Calculated properties

Crystal; Space group; System; Method; Result; measured
B1 C8 Li1; C2/m; -; r2SCAN meta-GGA; formation energy -0.10 eV per atom; -
Al8 As7 Bi1 S8 Zn8(10-11) surface; R3m; -; r2SCAN meta-GGA; surface energy 0.80 J/m²; -
Nb4FeGa; P4/mcc; (101) surface; r2SCAN meta-GGA; surface energy 2.37 J/m²; -
Ba4 Cs2 Cu1 Ge4 Si25 Zn4(1 1 0) surface; I-4; -; r2SCAN meta-GGA; surface energy 0.93 J/m²; -
B1 Cu1 N4 Si2; Pmn21; -; HSE06 hybrid DFT; volume 8.5 Å³ per atom; -
Ca1 O6 Si1 Te1; P-6c2; -; r2SCAN meta-GGA; "density 4.52 g/cm³; energy above competing phases 18 meV/atom; cohesive energy 5.19 eV/atom"; -
RuSi; Pnma; -; r2SCAN meta-GGA; volume 13.4 Å³ per atom; -
cubic double perovskite BYNO(1 0 0) surface; -; differently terminated; r2SCAN meta-GGA; surface energy 1.29 J/m²; -
F4 Hg2 O3 S1; P21; -; HSE06+D3; volume 13.8 Å³ per atom; -
B2 Cd2 Ge1 Ni5; P4/mbm; -; r2SCAN meta-GGA; "density 8.87 g/cm³; energy above competing phases 121 meV/atom; cohesive energy 4.28 eV/atom; states at Fermi level 0.44 per eV per atom"; -
In1 Si23(1 1 1) surface; Pm-3n; -; RPBE; adsorption energy of N by RPBE -0.21 eV; -
Ca2 Mg1 Mo1 O6(10-14) surface; R3; -; r2SCAN meta-GGA; surface energy 1.26 J/m²; -
O9 Ta2 Ti2; C2/c; -; DD-r2SCANH with spin-orbit coupling; calculated band gap 4.28 eV; -
Ca2 Sn1 Te3; I4/mmm; -; HSE06 hybrid DFT; "calculated least direct gap 1.01 eV; calculated band gap with spin-orbit coupling 0.88 eV"; -
NaAcMnWO6; Pc; -; r2SCAN meta-GGA; formation energy -2.66 eV per atom; -
Al3 Ir1; P63/mmc; -; r2SCAN meta-GGA; "density 7.42 g/cm³; energy above competing phases -15 meV/atom; cohesive energy 5.22 eV/atom; states at Fermi level 0.22 per eV per atom"; -
OsSi2; Cmce; interstitial H; the study of a defect (r2SCAN, against HSE06's band edges); defect's formation energy in mid-gap, under the growth that favours it 1.25 eV; -
Gd2 O10 Rb5 Sc3; P2/c; -; r2SCAN+rVV10; "density 5.50 g/cm³; energy above competing phases 21 meV/atom; cohesive energy 5.65 eV/atom"; -
sodium orthoantimonate; P2/c; element: Na; r2SCAN meta-GGA; "binding energy of the loosest Na atom 4.22 eV; voltage for the loosest Na atom 4.22 V; volume that the loosest Na atom takes up -3.0 Å³; change of the cell's net moment with one Na atom removed 1 μB; voltage at which the first Na leaves 4.22 V"; -
Mg2Pd2Al; I4/mmm; (001) surface; learned potential, on a structure that it relaxed and DFT didn't; "adsorption energy of H by a learned potential, on a structure that it relaxed and DFT didn't -0.05 eV; adsorption energy of CO by a learned potential, on a structure that it relaxed and DFT didn't -0.37 eV; adsorption energy of H less that of CO by a learned potential, on a structure that it relaxed and DFT didn't 0.32 eV"; -
Cu2 S4 Sr1 Ti1; Ama2; -; r2SCAN+rVV10; magnetic moment 0.00 μB per atom; -
Ba7Rh2Bi; Cmc21; -; r2SCAN+rVV10; volume 41.0 Å³ per atom; -
Mg1 O4 Sc2; Fd-3m; -; r2SCAN+rVV10; magnetic moment 0.00 μB per atom; -
Pt6 Sn1 Sr2; Fm-3m; -; DFT (PBEsol); volume 20.2 Å³ per atom; -
fluorite-type cobalt disilicide(1 1 1) surface; -; spin-unpolarized; r2SCAN meta-GGA; work function 5.24 eV; CoSi2 (Fm-3m): work function 4.4 eV
Pb2 Sn1 Y1; Cmcm; -; r2SCAN meta-GGA; formation energy -0.40 eV per atom; -
In4 S8 Zr1(11-23) surface; R3m; -; r2SCAN+rVV10; surface energy 0.52 J/m²; -
O2 Sc2 Te1; C2/c; -; r2SCAN+rVV10; volume 16.7 Å³ per atom; -
MgSiP2; Pna21; -; HSE06 with spin-orbit coupling where it matters, averaged at 300 K, over all directions; mean hole mass in HSE06 0.59 mₑ; -
ordered Na0.5Li0.5BiTeSe(01-18) surface; R-3m; -; r2SCAN+rVV10; surface energy 0.39 J/m²; -
Mg1 O6 Sr1 Ta1 Y1; Pc; -; a hybrid's calculation of manganese's light (HSE06 ΔSCF on r2SCAN+U's structure, scaled to measurement); energy of Mn²⁺'s emission 1.67 eV; -
cadmium tin arsenide; Pbam; -; DFT (PBEsol); "mean surface energy of the equilibrium shape 0.32 J/m²; share of the equilibrium shape on its main form of face 52 %"; -